Calculations on orthorhombic HfZr2Ni4Ge4 (Immm, No. 71) (-0.5% uniaxial strain along [100]) with HSE06 yield a calculated energy band gap of 0.0 eV.
With r2SCAN+D3(BJ)-ATM, we obtain for monoclinic C22H14N2 (P2_1/c, No. 14) (at 6 GPa) a calculated energy band gap of 2.0 eV.
With LDA, we obtain for orthorhombic GeAsSe (Pnna, No. 52) (+4.5% uniaxial strain along [100], other dimensions held) a calculated energy band gap of 1.2 eV.
With HSE06, we obtain for tetragonal Co3Ag3Sn2 (P-4m2, No. 115) a calculated energy band gap of 0.0 eV.
With HSE06, we obtain for cubic Nb6MnAl (Pm-3, No. 200) a calculated energy band gap of 0.0 eV.
With r2SCAN, we obtain for monoclinic Hf3CdHg2Ga6 (C2/m, No. 12) a calculated energy band gap of 0.0 eV.
With HSE06, we obtain for tetragonal Ga3Al2P2Sb3 (I-4m2, No. 119) (on the lattice of Ga3Al2As2Sb3) a calculated energy band gap of 0.9 eV.
Calculations on AuSn (Pm-3m) with WC yield a calculated energy band gap of 0.0 eV. When AuSn (B8_1, P63/mmc) is measured, the band gap is 0 eV (a metal, no gap).
With HSE06, we obtain for tetragonal Mn5Fe2Pd7 (P4/mmm, No. 123) (remark: not the ground state; doubtful: the cell isn't fully relaxed) a calculated energy band gap of 0.0 eV.
Calculations on trigonal GeSn3S6Te2 (P3m1, No. 156) (+1.12% shear strain between [11-20] and [1-100]) with vdW-DF-cx yield a calculated energy band gap of 0.0 eV.
Calculations on 1T-stannic selenide (P-3m1, No. 164) (-0.75% biaxial strain in the (10-10) plane) with r2SCAN+D3(BJ) yield a calculated energy band gap of 0.9 eV. In experiments on unstrained SnSe2 (CdI2 type, P-3m1), the band gap is 0.97 eV (single crystal, 300 K, indirect, forbidden transitions, optical absorption edge).
With LDA, we obtain for trigonal BaAgAlF6 (P312, No. 149) (at 3 GPa) a calculated energy band gap of 2.8 eV.
Calculations on rhombohedral CdCr2SnO6 (R3, No. 146) with PBEsol+U yield a calculated energy band gap of 1.7 eV.
Calculations on MnAu4Cd3 (I4/mmm) with r2SCAN yield a calculated energy band gap of 0.0 eV.
Calculations on HgI (I4/mmm) (-3% biaxial strain in the (001) plane) with MGGAC yield a calculated energy band gap of 2.2 eV. Experiment gives HgI (I4/mmm) a band gap of 2.37 eV (at 300 K, by optical absorption, on a single crystal).
Calculations on hexagonal Na3Ca3Sb2Bi (P-62m, No. 189) with HSE06 yield a calculated energy band gap of 1.2 eV.
Calculations on WZ indium monophosphide with LDA yield a calculated energy band gap of 0.4 eV. Experimentally, InP (P63mc) has a band gap of 1.42 eV (nanostructure, 300 K, photoluminescence).
Calculations on tetragonal Ba5SrLa2In8 (I4/mmm, No. 139) with LDA yield a calculated energy band gap of 0.0 eV.
Calculations on C10H6O6 (C2/c) (at 6 GPa) with HSE06+D3(BJ) yield a calculated energy band gap of 3.0 eV.
With HSE06, we obtain for tetragonal SiSn (P-4m2, No. 115) (remark: doubtful) a calculated energy band gap of 0.2 eV.
With r2SCAN+D3(BJ), we obtain for Pd3TeSe5 (R3) a calculated energy band gap of 0.0 eV.
Calculations on cubic TiRuRhAl (F-43m, No. 216) with r2SCAN (remark: doubtful: the gap is so narrow that the bands may be crossed or inverted) yield a calculated energy band gap of 0.1 eV.
With LDA, we obtain for Co2V2Se3S3 (Pm) a calculated energy band gap of 0.0 eV.
Calculations on cubic K2CaPbI6 (Fm-3m, No. 225) (on the lattice of K2CaPbBr6) with HSE06 yield a calculated energy band gap of 3.8 eV.
With Hartree-Fock, we obtain for rhombohedral LiIrSi2O6 (R3, No. 146) a calculated energy band gap of 14.4 eV.
With HISS, we obtain for CV2 (P-3m1) (-2.4% uniaxial strain along [0001]) a calculated energy band gap of 0.0 eV. In experiments on unstrained VC0.5 (alloy, orthorhombic, Pbcn), the band gap is 0 eV (a metal, no gap).
With PBEsol, we obtain for triclinic Zn2Ge2PAs3 (P1, No. 1) (-1% uniaxial strain along [100]) a calculated energy band gap of 0.0 eV.
With HSE06, we obtain for tetragonal Be2GeSiAs4 (I-4, No. 82) a calculated energy band gap of 1.3 eV.
With HISS+SOC, we obtain for NiAs-type PtSb a calculated energy band gap of 0.0 eV. In the lab, it shows a band gap of 0 eV (B8_1, a metal, no gap).
Calculations on triclinic Ir4Pt6Ni2CuAu3 (P1, No. 1) (on the lattice of Co4Pt6Ni2CuAu3) with LDA yield a calculated energy band gap of 0.0 eV.
With HSE06+D3, we obtain for monoclinic Bi3SbSe2Te4 (Pm, No. 6) (+2% biaxial strain in the (010) plane, other dimensions held) a calculated energy band gap of 0.7 eV.
Calculations on trigonal Pd3In2 (P-3m1, No. 164) with r2SCAN-L yield a calculated energy band gap of 0.0 eV.